Simulation summary

When Ti$_{Mn}$ in magnesium manganite (Fddd, orthorhombic) (1 of 8 replaced) is calculated with MS-PBEl, the computed widest band gap in the vicinity of the Fermi level is 0.333 eV and the computed ε(lowest unoccupied) − ε(highest occupied) is 0.255 eV.
We ran HSE06+D3(BJ) on Sb$_{2}$SeTe$_{2}$ (P-1, triclinic) and found that its computed widest band gap in the vicinity of the Fermi level is 0.340 eV and its computed ε(lowest unoccupied) − ε(highest occupied) is 0.340 eV. As measured, Sb2SeTe2 (alloy, R-3m) has a band gap of 0.38 eV (4.2 K, infrared transmission).
We ran DD-r²SCANH on a neutral Zr-on-Pb antisite in PbAl2ZrO6 (R3) (70-atom cell) and found that its computed widest band gap in the vicinity of the Fermi level is 3.708 eV, its net spin magnetic moment per cell is 2 Bohr magnetons and its largest atomic spin magnetic moment is 0.836 Bohr magnetons.
We ran r²SCAN50 on Co$_{Tl}$ in TlLa$_{2}$NaTe$_{4}$ (P2/m, monoclinic) (1 of 4 replaced) and found that its computed widest band gap in the vicinity of the Fermi level is 3.668 eV, its computed ε(lowest unoccupied) − ε(highest occupied) is 3.668 eV, its net spin magnetic moment per cell is 2 Bohr magnetons and its largest atomic spin magnetic moment is 1.966 Bohr magnetons.
When Ta$_{Hf}$ in HfBa$_{4}$O$_{6}$ (R-3c, rhombohedral) (1 of 4 replaced) is calculated with LDA, the computed widest band gap in the vicinity of the Fermi level is 2.949 eV and the computed ε(lowest unoccupied) − ε(highest occupied) is 0.000 eV.
We ran r²SCAN-L on Ag$_{Mg}$ (site 1 of 2) in HgMg$_{2}$Te$_{3}$ (Cc, monoclinic) (dopant: Ag, 8.33%) and found that its computed widest band gap in the vicinity of the Fermi level is 1.368 eV and its computed ε(lowest unoccupied) − ε(highest occupied) is 0.000 eV.
When Al$_{Mn}$ (site 2 of 2) in Mn$_{3}$Rb$_{2}$O$_{4}$ (P-1, triclinic) (1 of 12 replaced) is calculated with HSE06 (remark: not the ground state), the computed widest band gap in the vicinity of the Fermi level is 0.783 eV, the computed ε(lowest unoccupied) − ε(highest occupied) is 0.385 eV, the net spin magnetic moment per cell is 54 Bohr magnetons and the largest atomic spin magnetic moment is 4.247 Bohr magnetons.
When a neutral H interstitial in SrCaHf2O6 (Imm2) (30-atom cell) is calculated with vdW-DF3-opt2, the computed widest band gap in the vicinity of the Fermi level is 4.239 eV and the computed ε(lowest unoccupied) − ε(highest occupied) is 0.000 eV.
When Nb$_{2}$Cs$_{5}$S$_{4}$Cl$_{9}$ (Immm, orthorhombic) is calculated with r²SCANh, the computed widest band gap in the vicinity of the Fermi level is 2.748 eV and the computed ε(lowest unoccupied) − ε(highest occupied) is 2.748 eV.
We ran B1WC on Pb$_{Ge}$ in Cd$_{2}$GeAs$_{4}$ (Pnma, orthorhombic) (1 of 4 replaced) and found that its computed widest band gap in the vicinity of the Fermi level is 0.736 eV and its computed ε(lowest unoccupied) − ε(highest occupied) is 0.736 eV.
When Na3InP2O8 (C2/m) is calculated with evGW0@r²SCAN, the computed widest band gap in the vicinity of the Fermi level is 6.712 eV and the computed ε(lowest unoccupied) − ε(highest occupied) is 6.712 eV.
We ran HSE06+D3(BJ) on Zn$_{Al}$ in Al$_{2}$Mg$_{2}$Se$_{5}$ (P-3m1, trigonal) (1 of 8 replaced) and found that its computed widest band gap in the vicinity of the Fermi level is 2.370 eV and its computed ε(lowest unoccupied) − ε(highest occupied) is 0.000 eV.
When Ge$_{2}$N$_{2}$O (Cmc2$_{1}$, orthorhombic) is calculated with AM05, the computed widest band gap in the vicinity of the Fermi level is 2.973 eV and the computed ε(lowest unoccupied) − ε(highest occupied) is 2.973 eV.
When neutral V$_{O}$ (site 3 of 3) in Y$_{3}$PO$_{3}$ (P-1, triclinic) (periodic cell with 28 atoms) is calculated with HSE06, the computed widest band gap in the vicinity of the Fermi level is 1.379 eV and the computed ε(lowest unoccupied) − ε(highest occupied) is 1.379 eV.
We ran DSH on neutral Mg$_{Cd}$ in SnCd$_{2}$MgO$_{4}$ (Amm2, orthorhombic) (periodic cell with 32 atoms) (remark: doubtful: a label or description may not fit the structure that was computed) and found that its computed widest band gap in the vicinity of the Fermi level is 1.661 eV.
When AlIn$_{5}$PSb$_{5}$ (P1, triclinic) is calculated with HSE06, the computed widest band gap in the vicinity of the Fermi level is 0.403 eV and the computed ε(lowest unoccupied) − ε(highest occupied) is 0.403 eV.
We ran r²SCAN+rVV10 on SnHfCd$_{2}$O$_{6}$ (R3, rhombohedral) and found that its computed widest band gap in the vicinity of the Fermi level is 2.553 eV and its computed ε(lowest unoccupied) − ε(highest occupied) is 2.553 eV.
When a 2D sheet of ZnPS$_{3}$ is calculated with PBEsol, the computed widest band gap in the vicinity of the Fermi level is 2.923 eV and the computed ε(lowest unoccupied) − ε(highest occupied) is 2.923 eV.
We ran HSE06 on Tb$_{2}$Ba$_{3}$O$_{5}$Cl$_{2}$ (I4/mmm, tetragonal) (remark: doubtful) and found that its computed widest band gap in the vicinity of the Fermi level is 3.517 eV.
When ordered Ga$_{0.8}$Al$_{0.2}$As (I-4m2, tetragonal) is calculated with r2SCAN, the computed widest band gap in the vicinity of the Fermi level is 1.217 eV and the computed ε(lowest unoccupied) − ε(highest occupied) is 1.217 eV. In the lab, Ga0.8Al0.2As (alloy, F-43m) shows a band gap of 1.76 eV (film, low temperature, -400 mV bias, photocurrent onset).
We ran HSE06 on neutral Ge$_{Si}$ (site 1 of 5) in Ge$_{2}$Si$_{9}$C (Cm, monoclinic) (periodic cell with 48 atoms) and found that its computed widest band gap in the vicinity of the Fermi level is 0.943 eV and its computed ε(lowest unoccupied) − ε(highest occupied) is 0.943 eV.
We ran HSE06 on B-Nb2O5 (C2/c) and found that its computed widest band gap in the vicinity of the Fermi level is 4.110 eV and its computed ε(lowest unoccupied) − ε(highest occupied) is 4.110 eV. As measured, Nb2O5 (phase not stated) has a band gap of 3.4 eV (n-type).
We ran TASK on Al2Te5 (C2/m) and found that its computed widest band gap in the vicinity of the Fermi level is 1.813 eV and its computed ε(lowest unoccupied) − ε(highest occupied) is 1.813 eV.
We ran HISS on Ir$_{Cu}$ in stannite-type CZTSe (1 of 8 replaced) (remark: doubtful: the moment doesn't fit the electron count, so bands are partly filled on this k-mesh) and found that its computed widest band gap in the vicinity of the Fermi level is 0.537 eV, its computed ε(lowest unoccupied) − ε(highest occupied) is 0.000 eV, its net spin magnetic moment per cell is 2.25 Bohr magnetons and its largest atomic spin magnetic moment is 1.420 Bohr magnetons. Experiment gives undoped Cu2ZnSnSe4 (kesterite) a band gap of 1.0 eV (direct).
We ran HSE06 on SnGa$_{2}$CdAs$_{4}$ (I-42m, tetragonal) and found that its computed widest band gap in the vicinity of the Fermi level is 0.570 eV and its computed ε(lowest unoccupied) − ε(highest occupied) is 0.570 eV.
When Fe$_{V}$ in VMgO$_{3}$ (Cmcm, orthorhombic) (1 of 8 replaced) is calculated with LDA (remark: doubtful: the moment doesn't fit the electron count, so bands are partly filled on this k-mesh), the computed widest band gap in the vicinity of the Fermi level is 0.415 eV and the computed ε(lowest unoccupied) − ε(highest occupied) is 0.000 eV.
We ran HLE16 on a neutral F interstitial in CsSnGaF6 (P1) (27-atom cell) and found that its computed widest band gap in the vicinity of the Fermi level is 3.551 eV and its computed ε(lowest unoccupied) − ε(highest occupied) is 1.337 eV.
We ran r²SCAN+D4 on a neutral Cd vacancy (site 4 of 5) in Cd5HgS4Se2 (P3m1) (36-atom cell) (remark: doubtful: the moment doesn't fit the electron count, so bands are partly filled on this k-mesh) and found that its computed widest band gap in the vicinity of the Fermi level is 0.742 eV and its computed ε(lowest unoccupied) − ε(highest occupied) is 0.000 eV.
We ran HSE06 on a neutral H vacancy (site 3 of 4) in H8CdCuO4Cl4 (P-1) (36-atom cell) (remark: doubtful) and found that its computed widest band gap in the vicinity of the Fermi level is 1.789 eV.
When a substitutional La impurity at the Y site (La_Y) in MnS4Y2 (I41/amd) (site fraction 1/8) is calculated with DD-r²SCANH, the computed widest band gap in the vicinity of the Fermi level is 2.438 eV, the computed ε(lowest unoccupied) − ε(highest occupied) is 2.438 eV, the net spin magnetic moment per cell is 20 Bohr magnetons and the largest atomic spin magnetic moment is 4.530 Bohr magnetons.
We ran PBE0-1/3 on a neutral Al vacancy (site 1 of 2) in BaAl2S4 (P4/nbm) (28-atom cell) (remark: doubtful) and found that its computed widest band gap in the vicinity of the Fermi level is 2.145 eV. Experimentally, undoped BaAl2S4 (cubic, Pa-3) has a band gap of 4.1 eV.
We ran r²SCAN0 on neutral Se$_{Pb}$ (site 1 of 2) in Pb$_{4}$MgSe$_{5}$ (C2/m, monoclinic) (periodic cell with 30 atoms) and found that its computed widest band gap in the vicinity of the Fermi level is 1.574 eV and its computed ε(lowest unoccupied) − ε(highest occupied) is 1.574 eV.